Simulation summary

| compound | symmetry | system | functional | remark | result | lab value |
|---|---|---|---|---|---|---|
| Li2PdCd | Fm-3m | on the lattice of Li2PdAg | r2SCAN | without LO-TO splitting | highest phonon wavenumber at q = 0 (without LO–TO splitting) 440 1/cm | - |
| GeScSb3S7 | P3m1 | -1% uniaxial strain along [0001] | LDA | - | computed minimum direct band gap 0.369 eV | - |
| MoWSe$_{2}$Te$_{2}$ | P$\bar{6}$m2 | -2.4% biaxial strain in the (0001) plane | LDA | - | hole eff. mass (directional harmonic avg.) 0.476 mₑ; strain energy 17.38 meV/atom; mean in-plane stress (negative in compression) -5.435 GPa | - |
| B2 RhMg | - | - | MACE-MPA-0 (machine-learned potential) | - | cell volume per atom 15.4 A^3/atom | volume = 14.88 Å³/atom (diffraction) |
| Ni$_{6}$PSn$_{2}$ | P$\bar{6}$2m | - | PBE | - | crystallographic density D$_{x}$ 8.482 g/cm³; mean nearest-neighbour distance 2.343 Å; unit cell dimension a 6.518 Å; lattice parameter c 3.301 Å; avg. NN distance at the P site (9 neighbors) 2.274 Å | - |
| ZrHfSr$_{2}$O$_{6}$ | Fm$\bar{3}$m | - | HSE06 | - | computed band gap 5.09 eV | - |
| hexagonal GaP | - | -1% uniaxial strain along [11-20] | PBEsol | - | static dielectric constant ε$_{0}$ 12.2 | unstrained GaP (zincblende, F-43m): static permittivity = 11.1 (298 K) |
| SnSiO4 | Cmmm | +1% biaxial strain in the (010) plane | rigid-ion Morse (force field) | - | lowest zone-center optical phonon frequency (negative if imaginary) -235.9 1/cm | - |
| ZnMgSe$_{2}$ | P3m1 | +0.8% biaxial strain in the (0001) plane | vdW-DF-cx | - | lowest zone-center optical phonon frequency (negative if imaginary) 52.39 1/cm | - |
| NbVC$_{2}$ | R$\bar{3}$m | on the lattice of TaNbC2 | r2SCAN | - | average DOS within approximately ±0.2 eV of the Fermi level 0.469 states/eV per atom; average band velocity magnitude at E$_{F}$ 4.519 10⁵ m/s | - |
| GaSc$_{3}$N$_{4}$ | P4/mmm | - | PBEsol | - | crystallographic density D$_{x}$ 5.014 g/cm³; mean nearest-neighbour distance 2.167 Å; unit cell dimension a 3.131 Å; lattice parameter c 8.805 Å; avg. NN distance at the Ga site (6 neighbors) 2.195 Å | - |
| Zn$_{4}$SeTe$_{3}$ | P3m1 | - | RPBE | without LO-TO splitting | highest phonon wavenumber at q = 0 (without LO–TO splitting) 207 1/cm | - |
| Si5Ge7N16 | P1 | - | r2SCAN | - | unit cell dimension a 5.810 Å; lattice parameter b 7.995 Å; lattice parameter c 8.020 Å; crystallographic density D$_{x}$ 4.483 g/cm³; mean nearest-neighbour distance 1.756 Å | - |
| BaCa$_{3}$O | Pm$\bar{3}$m | - | PBEsol | - | lowest zone-center optical phonon frequency (negative if imaginary) -174.9 1/cm | - |
| TaFeBa$_{2}$O$_{6}$ | P4/mmm | - | PBEsol | - | cell volume per atom 13.3 A^3/atom | - |
| ScIn2AlO6 | Cm | -1% biaxial strain in the (010) plane | LDA | - | effective mass of electrons 0.33 mₑ | - |
| LaYO3 | P3m1 | - | PBEsol | - | static dielectric constant ε$_{0}$ 21.7 | LaYO3 (Pnma): static permittivity = 29 (film, La2O3 and Y2O3 combined 1:1) |
| Ni$_{2}$PtIrSi$_{4}$ | Pm | - | r2SCAN | - | average DOS within approximately ±0.2 eV of the Fermi level 0.260 states/eV per atom | - |
| GaInO$_{3}$ | R$\bar{3}$ | +3.38% shear strain between [1-100] and [11-20] | PBE0 | - | computed band gap 3.71 eV | unstrained GaInO3 (β-Ga2O3 type, C2/m): band gap = 3.3 eV (approximate) |
| MoNbS$_{4}$ | - | 2D sheet | rSCAN | - | WF 6.23 eV | - |
| CrP | I4/mmm | - | HSE06 | - | maximum local spin moment 2.845 μB | - |
| rock-salt NbC | Fm-3m | at 10 GPa | PBEsol | - | average DOS within approximately ±0.2 eV of the Fermi level 0.344 states/eV per atom; average band velocity magnitude at E$_{F}$ 8.524 10⁵ m/s; enthalpy relative to the zinc-blende phase -825.0 meV/atom | - |
| Al$_{8}$Te$_{3}$Se$_{3}$S$_{2}$ | Pm | - | LDA | - | cell volume per atom 25.4 A^3/atom | - |
| tetragonal TiBaO$_{3}$ | - | at 5 GPa | PBE | doubtful | hole eff. mass (directional harmonic avg.) 1.162 mₑ | - |
| NiPdCo | P3m1 | - | EAM (force field) | - | K$_{0}$ 160 GPa | - |
| LuTaO4 | P2/c | -0.75% uniaxial strain along [100] | PBE | doubtful: this method may have relaxed the cell to another structure than the given one | cell volume per atom 12.6 A^3/atom | unstrained LuTaO4 (P2/c): volume = 11.92 Å³/atom (diffraction) |
| GaTe | - | sheet | r2SCAN+D3(BJ) | - | electron affinity 3.67 eV | - |
| BiSbS$_{3}$ | C2 | - | HSE06 | - | computed band gap 1.38 eV | - |
| YGdO3 | P3m1 | - | PBE | - | total magnetic moment per atom 1.40 μB per atom | - |
| wurtzite AlN | - | - | PBE | - | effective mass of electrons 0.29 mₑ | - |
| NbTiHf$_{2}$N$_{4}$ | R3m | -1% biaxial strain in the (0001) plane | PBEsol | - | average DOS within approximately ±0.2 eV of the Fermi level 0.350 states/eV per atom; mean in-plane stress (negative in compression) -5.000 GPa | - |
| Pb$_{2}$LiO$_{6}$I | Fm$\bar{3}$m | +3% biaxial strain in the (111) plane, other dimensions held | AM05 | doubtful | hole eff. mass (directional harmonic avg.) 1.803 mₑ | - |